orthorhombic La-Co-Ga compound LaCo2Ga (Pmma, orthorhombic)
functional: PBEsol+DMFT at 600 K with a fixed double counting
relative DMFT spectral weight of the magnetic ions at the poorer gap edge (taken as 0 for no gap or a gap set by a wide band): 0.00 %

anti-Ruddlesden–Popper Ca4As2O
functional: r2SCAN+rVV10
cell volume per atom: 22.4 A^3/atom

C15 ZrW2
functional: r2SCAN
crystal density: 13.72 g cm⁻³
formation energy with respect to competing phases: -135 meV/atom
cohesion energy: 7.34 eV per atom
DOS at E_F: 0.39 per eV per atom
experimental value: density 14.31 g/cm³ (Cu2Mg type)

tetragonal Hf5Te4 (hafnium telluride) (I4/m, tetragonal), (110) face
functional: r2SCAN+rVV10
vacuum work function: 3.52 eV

stannite CuZn2GaS4
functional: r2SCAN
magnetization M: 0.00 μB per atom

orthorhombic Cs2CoSe2 (cesium cobalt selenide) (Ibam, orthorhombic), (100) face
functional: r2SCAN
E_surf: 0.18 J m⁻²

Na4BaAs2 (R-3m)
functional: the RPA on the bulk modulus (on PBEsol's orbitals)
B_RPA: 28.6 GPa

SrAlSiN3 (Cc), (010) surface
functional: r2SCAN
ionization potential: 3.23 eV

thortveitite-type Cd2As2O7 (C2/m)
functional: HSE06
calculated band-gap energy: 3.69 eV

CuMn2O4 (I41/amd), (110) surface
functional: r2SCAN
ionization potential: 4.99 eV

In4Bi3P (P-43m)
functional: HSE06
calculated band-gap energy: 0.00 eV

Ca2OsH6 (Fm-3m)
functional: r2SCAN
H2 release energy: 2.12 eV per molecule
weight fraction released as H2 in the first step: 2.19 %

tetragonal BeAl2S4 (beryllium aluminum sulfide) (I-42m, tetragonal)
functional: the RPA on formation and cohesion (on r2SCAN's orbitals)
atomisation energy per atom within the random phase approximation (RPA): 4.29 eV per atom
RPA formation energy: -1.35 eV per atom

K2NaAlAs2 (Ibam)
functional: r2SCAN
shear modulus G: 16 GPa
E: 40 GPa

rhombohedral Ti2PSe2 (R-3m, rhombohedral)
functional: r2SCAN+rVV10
cell volume per atom: 19.1 A^3/atom

orthorhombic InO(OH) (Pmn21, orthorhombic)
functional: HSE06
calculated E_g^dir: 3.61 eV
experimental value: optical gap 3.7 eV (at an unstated temperature, by diffuse reflectance, on a powder)

monoclinic Na2C2O4 (P21/c, monoclinic)
functional: the RPA on formation and cohesion (on r2SCAN's orbitals)
atomisation energy per atom within the random phase approximation (RPA): 4.93 eV per atom
RPA formation energy: -1.68 eV per atom
experimental value: formation enthalpy -1318 kJ/mol (298 K)

trigonal ZnHfN2 (zinc hafnium nitride) (P3m1, trigonal), (11-20) face
functional: r2SCAN
E_surf: 1.72 J m⁻²

tetragonal BaCo2Ge2 (barium cobalt germanide) (I4/mmm, tetragonal)
functional: PBEsol
crystal density: 7.07 g cm⁻³
formation energy with respect to competing phases: 1 meV/atom
DOS at E_F: 0.34 per eV per atom

triclinic Na4GeO4 (P-1, triclinic)
functional: HSE06
calculated band-gap energy: 4.66 eV

proustite (Ag3AsS3)
functional: the RPA on formation and cohesion (on r2SCAN's orbitals)
atomisation energy per atom within the random phase approximation (RPA): 2.90 eV per atom

rhombohedral K4ZnAs2 (potassium zinc arsenide) (R-3m, rhombohedral)
functional: r2SCAN+rVV10
enthalpy of formation: -0.57 eV per atom

orthorhombic In3CrF6 (indium chromium fluoride) (Pnnm, orthorhombic), (010) face
functional: r2SCAN+U
E_surf: 0.18 J m⁻²

Cu2MgO3 (Pmmn)
functional: r2SCAN
cell volume per atom: 9.9 A^3/atom
experimental value: volume 9.94 Å³/atom (diffraction)

orthorhombic La2TiN3 (lanthanum titanium nitride) (Cmcm, orthorhombic)
functional: r2SCAN
magnetization M: 0.00 μB per atom

cubic ordered Ba0.5Sr0.5MoO3 (Fm-3m, cubic)
functional: r2SCAN
K_0: 188 GPa

hexagonal Fe6Si2B (P-62m, hexagonal)
functional: r2SCAN
enthalpy of formation: -0.27 eV per atom

RbHSeO3 (P-1), (001) surface
functional: r2SCAN
E_surf: 0.12 J m⁻²

triclinic AgSnF6 (silver tin fluoride) (P-1, triclinic), start: HSE06
functional: DFT (HSE06)
HSE06 generalized Kohn–Sham gap underlying the G₀W₀ calculation: 2.75 eV

tetragonal GeMoO4(301) surface (I41md, tetragonal)
functional: r2SCAN
E_surf: 1.09 J m⁻²

Sr2YNbO6 (P21/c)
functional: r2SCAN
crystal density: 5.34 g cm⁻³
cohesion energy: 6.49 eV per atom

cubic Sr-Y-Rh compound SrYRh4 (F-43m, cubic)
functional: r2SCAN
crystal density: 8.95 g cm⁻³
formation energy with respect to competing phases: 12 meV/atom
cohesion energy: 5.13 eV per atom
DOS at E_F: 0.69 per eV per atom